First-principles data

| compound | space group | case | functional | remark | result | lab value |
|---|---|---|---|---|---|---|
| rhombohedral BTO | - | - | PBEsol | - | density 6.10 g/cm³ | BaTiO3 (perovskite, P4mm): density 6.02 g/cm³ |
| orthorhombic AgYSn2Se4 (silver yttrium tin selenide) | No. 65 | element: Ag | PET-MAD, harmonic (on a structure that the potential relaxed and DFT didn't) | - | lowest optical phonon at Γ (negative if imaginary) by a learned potential -18 cm⁻¹; highest phonon at Γ without the LO shift by a learned potential 172 cm⁻¹; lowest phonon among the waves that double the cell (negative if imaginary) by a learned potential -16 cm⁻¹; most imaginary phonon (negative, or 0 if there is none) by a learned potential -18 cm⁻¹; top of the phonon spectrum by a learned potential 202 cm⁻¹ | - |
| monoclinic Cs2AgTaS4 (cesium silver tantalum sulfide) | No. 5 | - | r2SCAN+rVV10 | - | density 4.49 g/cm³; energy above competing phases 5 meV/atom; cohesive energy 4.42 eV/atom | - |
| tetragonal BaMgGe (barium magnesium germanide) | No. 129 | - | r2SCAN | - | density 4.51 g/cm³; energy above competing phases -117 meV/atom; cohesive energy 3.19 eV/atom; states at Fermi level 0.08 per eV per atom | density 4.54 g/cm³ (anti-PbFCl type, directly measured density) |
| Mg3Au | P213 | - | r2SCAN | - | volume 18.7 Å³ per atom | Mg3Au (P-3c1): volume 19.73 Å³/atom (diffraction) |
| tetragonal NaPaF6 (sodium protactinium fluoride) | No. 84 | - | r2SCAN+rVV10 | - | density 5.61 g/cm³; energy above competing phases -49 meV/atom; cohesive energy 5.53 eV/atom | - |
| triclinic C5H5NBrCl | No. 2 | - | r2SCAN+D4 | - | formation energy -0.13 eV per atom | - |
| orthorhombic Li3BeF5 (lithium beryllium fluoride) | No. 31 | - | r2SCAN | - | density 2.49 g/cm³; energy above competing phases 23 meV/atom; cohesive energy 4.71 eV/atom | - |
| tetragonal MoF (molybdenum fluoride) | No. 139 | - | r2SCAN+U | - | density 4.34 g/cm³; energy above competing phases 1019 meV/atom | - |
| rhombohedral RbYS2 (rubidium yttrium sulfide) | No. 160 | - | DD-r2SCANH with spin-orbit coupling | - | excess of the least direct gap over the band gap by DD-r2SCANH 0.70 eV | - |
| tetragonal RbPaS3 (rubidium protactinium sulfide) | No. 140 | - | r2SCAN | - | formation energy -1.82 eV per atom | - |
| tetragonal KYVO4 (potassium yttrium vanadium oxide) | No. 129 | - | r2SCAN+U | - | volume 13.4 Å³ per atom | - |
| trigonal Cl6KMn4N | No. 143 | - | r2SCAN+U | - | density 2.70 g/cm³; energy above competing phases 39 meV/atom | - |
| tetragonal chromium tetrafluoride | No. 109 | - | r2SCAN+U | - | formation energy -2.60 eV per atom | CrF4 (phase not stated): formation enthalpy -286.5 kcal/mol (298 K) |
| hexagonal intermetallic Zr14Nb2Fe3 | No. 191 | - | r2SCAN | the magnetic order is undecided | largest atomic moment 2.42 μB; magnetisation 0.00 T; size of the spin polarisation at Fermi level 0.0 %; lead of parallel spins over the best other order -1 meV per magnetic atom | - |
| rhombohedral La3SbSe3 | No. 161 | - | r2SCAN | - | electronic permittivity by r2SCAN 12.01 | - |
| tetragonal YCrFeSi2 (yttrium chromium iron silicide) | No. 129 | - | r2SCAN | - | volume 16.3 Å³ per atom | - |
| tetragonal LiBiSe2 (lithium bismuth selenide) | No. 141 | - | r2SCAN | - | formation energy -0.79 eV per atom | - |
| monoclinic Na2CdF4 (sodium cadmium fluoride) | No. 14 | - | r2SCAN | - | density 3.88 g/cm³; energy above competing phases 41 meV/atom; cohesive energy 3.68 eV/atom | - |
| triclinic C5H8O4Se3 | No. 1 | - | r2SCAN+D4 | - | volume 12.9 Å³ per atom | - |
| monoclinic GeLi5N3 | No. 9 | - | r2SCAN | - | density 3.04 g/cm³; energy above competing phases -122 meV/atom; cohesive energy 3.52 eV/atom | GeLi5N3 (cubic, Ia-3): density 2.98 g/cm³ (X-ray) |
| Ba2YNbO6 | Fm-3m | - | DD-r2SCANH with spin-orbit coupling | - | calculated band gap 5.37 eV | band gap 3.8 eV (powder, diffuse reflectance) |
| tetragonal CsGaO2 (cesium gallium oxide) | No. 122 | - | PBE | - | calculated least direct gap 2.95 eV | - |
| hexagonal intermetallic ScMn6GaSn5 | No. 183 | - | r2SCAN | - | density 7.10 g/cm³; energy above competing phases 49 meV/atom; cohesive energy 3.41 eV/atom; states at Fermi level 0.62 per eV per atom | - |
| monoclinic FeO6Pb2Sb | No. 12 | - | the learned potential PET-OMATPES, at its own relaxed structure and not DFT's | - | volume in a learned potential, at its own relaxed structure 15.76 Å³ per atom; formation energy in a learned potential, at its own relaxed structures -1.419 eV per atom; energy above rivals in a learned potential, at its own relaxed structures 76 meV per atom | - |
| orthorhombic LaRuIr2Si2 (lanthanum ruthenium iridium silicide) | No. 74 | - | r2SCAN | - | formation energy -0.94 eV per atom | - |
| orthorhombic KFeBr3 (potassium iron bromide) | No. 62 | - | r2SCAN | - | largest atomic moment 3.52 μB; magnetisation 0.00 T; lead of parallel spins over the best other order -2 meV per magnetic atom | ordered moment 3.7 μB (for Fe, neutron diffraction) |
| HfZrI6 | P-62m | - | r2SCAN+rVV10 | - | volume 38.0 Å³ per atom | - |
| LiNd2IrO6 | P21/c | - | PBE | 4f moments left out | largest atomic moment 0.80 μB; magnetisation 0.19 T; size of the spin polarisation at Fermi level 98 %; lead of parallel spins over the best other order 1 meV per magnetic atom | - |
| tetragonal K2AgCd3As3 (potassium silver cadmium arsenide) | No. 129 | - | r2SCAN | - | formation energy -0.38 eV per atom | - |
| BaTiS3 | P63mc | - | r2SCAN+rVV10 | - | volume 22.9 Å³ per atom | BaTiS3 (P63/mmc): volume 22.92 Å³/atom (diffraction) |
| orthorhombic intermetallic Sc2Sn | No. 62 | - | r2SCAN | the magnetic order is undecided | largest atomic moment 0.07 μB; magnetisation 0.02 T; size of the spin polarisation at Fermi level 42 %; lead of parallel spins over the best other order 0.0 meV per magnetic atom | - |